Simulation summary

LaLuO3 (Pnma), Y substituting for Lu, 1 in 8 by PBEsol -> calculated widest band gap in the vicinity of the Fermi level 4.122 eV, calculated energy gap between occupied and unoccupied states 4.122 eV; vs experimental value: undoped LaLuO3 (perovskite, Pnma): optical gap = 5.6 eV
MgZnO2 (P3m1), neutral O vacancy (site 6 of 6), 36-atom cell by rSCAN -> calculated widest band gap in the vicinity of the Fermi level 1.831 eV, calculated energy gap between occupied and unoccupied states 1.831 eV; vs experimental value: Mg0.5Zn0.5O (alloy): band gap = 4.5 eV (film)
Ba3SrNb2O9 (P-3m1, no. 164), Na_Ba defect (12-fold site), 1 out of 9 by HSEsol -> calculated widest band gap in the vicinity of the Fermi level 3.892 eV, calculated energy gap between occupied and unoccupied states 0.046 eV, net μ_spin per cell 1 μB, maximum local spin moment 0.164 μB
Ga2AlPAs2 (C2, no. 5) by SCAN -> calculated widest band gap in the vicinity of the Fermi level 1.571 eV, calculated energy gap between occupied and unoccupied states 1.571 eV
Pb3Sn2SeTe4 (Cm) by HSE06 -> calculated widest band gap in the vicinity of the Fermi level 0.640 eV, calculated energy gap between occupied and unoccupied states 0.640 eV
Zn3Al2Se6 (R3, no. 146), S_Se defect (site 1 of 4), 1 out of 24 by DSH -> calculated widest band gap in the vicinity of the Fermi level 3.463 eV, calculated energy gap between occupied and unoccupied states 3.463 eV
SrPtTeO6 (P312, no. 149) by HSE06 -> calculated widest band gap in the vicinity of the Fermi level 4.150 eV, calculated energy gap between occupied and unoccupied states 4.150 eV
galena (PbS), Mo_Pb defect, 1 out of 16 by HSE06 (remark: doubtful: the moment doesn't fit the electron count, so bands are partly filled on this k-mesh) -> calculated widest band gap in the vicinity of the Fermi level 0.554 eV, calculated energy gap between occupied and unoccupied states 0.000 eV, net μ_spin per cell 3 μB, maximum local spin moment 2.494 μB; vs experimental value: undoped PbS (Fm-3m): band gap = 0.41 eV (bulk)
AgBC4N4 (P-43m, no. 215), Se_N defect, 1 out of 16 by r²SCANh (remark: doubtful: the cell isn't fully relaxed) -> calculated widest band gap in the vicinity of the Fermi level 2.978 eV, calculated energy gap between occupied and unoccupied states 0.000 eV, net μ_spin per cell 1 μB, maximum local spin moment 0.420 μB
Be3HgZn2Te6 (P3m1, no. 156), neutral V_Te defect (next to 3 Be and 1 Zn), 36-atom host supercell by HSE06 -> calculated widest band gap in the vicinity of the Fermi level 1.182 eV, calculated energy gap between occupied and unoccupied states 1.182 eV
ScSi2TaO8 (I-4, no. 82), Zr_Sc defect, 1 out of 4 by PBEsol -> calculated widest band gap in the vicinity of the Fermi level 3.491 eV, calculated energy gap between occupied and unoccupied states 0.000 eV
ordered GaP0.875As0.125 (R3, no. 146), neutral V_Ga defect (site 4 of 4), 32-atom host supercell by HSE06 -> calculated widest band gap in the vicinity of the Fermi level 0.408 eV, calculated energy gap between occupied and unoccupied states 0.000 eV
GeTe, sheet by LDA -> calculated widest band gap in the vicinity of the Fermi level 1.083 eV, calculated energy gap between occupied and unoccupied states 1.083 eV
Sr2ZrPbO6 (P21/c, no. 14), La_Zr defect, 1 out of 4 by HSE06 -> calculated widest band gap in the vicinity of the Fermi level 3.277 eV, calculated energy gap between occupied and unoccupied states 0.000 eV, net μ_spin per cell 1 μB, maximum local spin moment 0.149 μB
CsKCd2P2 (P-3m1, no. 164) by HSE06 -> calculated widest band gap in the vicinity of the Fermi level 1.038 eV, calculated energy gap between occupied and unoccupied states 1.038 eV
LiNb3O8 (P21/m), Zn substituting for Li, 1 in 4 by HSE06 -> calculated widest band gap in the vicinity of the Fermi level 3.920 eV, calculated energy gap between occupied and unoccupied states 0.000 eV; vs experimental value: undoped LiNb3O8 (P21/c): band gap = 3.89 eV (powder, optical absorption edge)
K2ThSnSe4 (P2/m, no. 10), neutral H_i defect, 32-atom host supercell by PBEsol (remark: doubtful: the moment doesn't fit the electron count, so bands are partly filled on this k-mesh) -> calculated widest band gap in the vicinity of the Fermi level 1.179 eV, calculated energy gap between occupied and unoccupied states 0.000 eV
SnGe2Si4 (R3m, no. 160) by HSE06 -> calculated widest band gap in the vicinity of the Fermi level 0.657 eV, calculated energy gap between occupied and unoccupied states 0.657 eV
PbBrI (R-3m) by r²SCAN+rVV10 -> calculated widest band gap in the vicinity of the Fermi level 2.382 eV, calculated energy gap between occupied and unoccupied states 2.382 eV
BaOsTeO6 (P312, no. 149), neutral Ne_i defect, 27-atom host supercell by LDA -> calculated widest band gap in the vicinity of the Fermi level 0.677 eV, calculated energy gap between occupied and unoccupied states 0.000 eV
Sr3GeSe4 (Pmn21, no. 31), neutral V_Sr defect (site 1 of 2), 32-atom host supercell by HSE06 -> calculated widest band gap in the vicinity of the Fermi level 1.348 eV, calculated energy gap between occupied and unoccupied states 1.348 eV
Cd5S3Se2 (C2), neutral Se-on-S antisite (site 1 of 2), 30-atom cell by r2SCAN -> calculated widest band gap in the vicinity of the Fermi level 1.292 eV, calculated energy gap between occupied and unoccupied states 1.292 eV
PtCuPS2 (Cmc21, no. 36) by HSE06 -> calculated widest band gap in the vicinity of the Fermi level 0.813 eV, calculated energy gap between occupied and unoccupied states 0.813 eV
Cd4SSe2Te (Amm2, no. 38), O_S defect, 1 out of 4 by HSE06 -> calculated widest band gap in the vicinity of the Fermi level 0.603 eV, calculated energy gap between occupied and unoccupied states 0.603 eV
Ba2GeTe2F2 (P-4m2, no. 115), neutral Te_Ge defect, 28-atom host supercell by CAM-B3LYP+SOC -> calculated widest band gap in the vicinity of the Fermi level 3.025 eV, calculated energy gap between occupied and unoccupied states 3.025 eV
cubic Y2O3 (Ia-3, no. 206) by PBEsol -> calculated widest band gap in the vicinity of the Fermi level 4.116 eV, calculated energy gap between occupied and unoccupied states 4.116 eV; vs experimental value: band gap = 5.6 eV (approximate)
PbBi2SnO6 (R-3, no. 148), neutral Sn_Pb defect, 40-atom host supercell by DD-RSH-CAM -> calculated widest band gap in the vicinity of the Fermi level 2.491 eV, calculated energy gap between occupied and unoccupied states 2.491 eV
CaCu2GeS4 (I-42m, no. 121) by r2SCAN -> calculated widest band gap in the vicinity of the Fermi level 1.608 eV, calculated energy gap between occupied and unoccupied states 1.608 eV
SbTeBr (C2/m) by RS-DDH+SOC -> calculated widest band gap in the vicinity of the Fermi level 1.016 eV, calculated energy gap between occupied and unoccupied states 1.016 eV
KInO2 (R-3m, no. 166), Al_In defect, 1 out of 7 by PBEsol -> calculated widest band gap in the vicinity of the Fermi level 2.349 eV, calculated energy gap between occupied and unoccupied states 2.349 eV
CuBC4N4 (P-43m), W substituting for Cu, 1 in 4 by revM11 (remark: doubtful) -> calculated widest band gap in the vicinity of the Fermi level 2.445 eV
KHgC2N2I (Cmcm, no. 63) by HSE06 -> calculated widest band gap in the vicinity of the Fermi level 3.617 eV, calculated energy gap between occupied and unoccupied states 3.617 eV